PBE0@PBE run on tetragonal ordered Hf₀.₂₅Zr₀.₇₅O₂ (space group P4̄m2), +2.25% biaxial strain parallel to (100), zero out-of-plane strain finished: calculated band gap = 6.79 eV
optB88-vdW run on trigonal ZrPtS₂Se₂ (space group P3̄m1), shear strain of +4.5% between the [11̄00] and [112̄0] directions finished: calculated band gap = 0.00 eV
DFT-LDA run on trigonal Ni₂In₃ (space group P3̄m1), 9 GPa finished: calculated band gap = 0.00 eV
GGA-PBEsol run on hexagonal GaTa (space group P6₃/mmc) finished: calculated band gap = 0.00 eV
HSE06 hybrid DFT run on cubic SrTiO₃ (space group Pm3̄m), (001) in-plane biaxial strain of +1% finished: calculated band gap = 3.18 eV; vs experiment: unstrained SrTiO3 (Pm-3m): band gap = 3.2 eV (powder, photoelectrochemical photocurrent spectrum)
GGA-PBEsol run on w-BN (space group P63mc), +1.5% biaxial strain in the (0001) plane finished: calculated band gap = 5.14 eV; vs experiment: unstrained BN (hexagonal, P63/mmc): band gap = 6.4 eV (approximate)
rev-vdW-DF2 run on LaTiAl4 (space group P6/mmm), +1.5% uniaxial strain along [11-20] finished: calculated band gap = 0.00 eV
GGA-PBEsol run on monoclinic LuSc₅Ta₂O₁₄ (space group C2) finished: calculated band gap = 3.36 eV
vdW-DF-cx run on CaPb2Zr3O9 (space group Amm2), +2% uniaxial strain along [010], other dimensions held finished: calculated band gap = 3.10 eV
GGA-PBEsol run on zincblende CdS (space group F4̄3m), +3% strain along [001], no Poisson relaxation finished: calculated band gap = 0.91 eV; vs experiment: unstrained CdS (sphalerite, F-43m): band gap = 2.42 eV (298 K)
HSE06@PBE run on monoclinic ordered SnS₁.₇₅Se₀.₂₅ (space group Pm), +3% strain applied along the [100] axis finished: calculated band gap = 1.33 eV
GGA-PBE run on monoclinic Co₃Cu₂ (space group C2/m), +1.6% biaxial strain parallel to (100), zero out-of-plane strain finished: calculated band gap = 0.00 eV
r2SCAN+D4 run on Te (space group Pm-3m), started as R-3m finished: calculated band gap = 0.00 eV; vs experiment: Te (phase not stated): band gap = 0.32 eV (linear extrapolation to 0 K, conductivity and Hall effect)
HSEsol run on cubic Zr₂SiN₄ (space group Fd3̄m) finished: calculated band gap = 0.00 eV
revPBE+D3(BJ) run on P2Se3 (space group P21/c), +1.2% uniaxial strain along [100] finished: calculated band gap = 0.76 eV
r2SCAN meta-GGA run on hexagonal CrNbC₂ (space group P6̄m2) finished: calculated band gap = 0.00 eV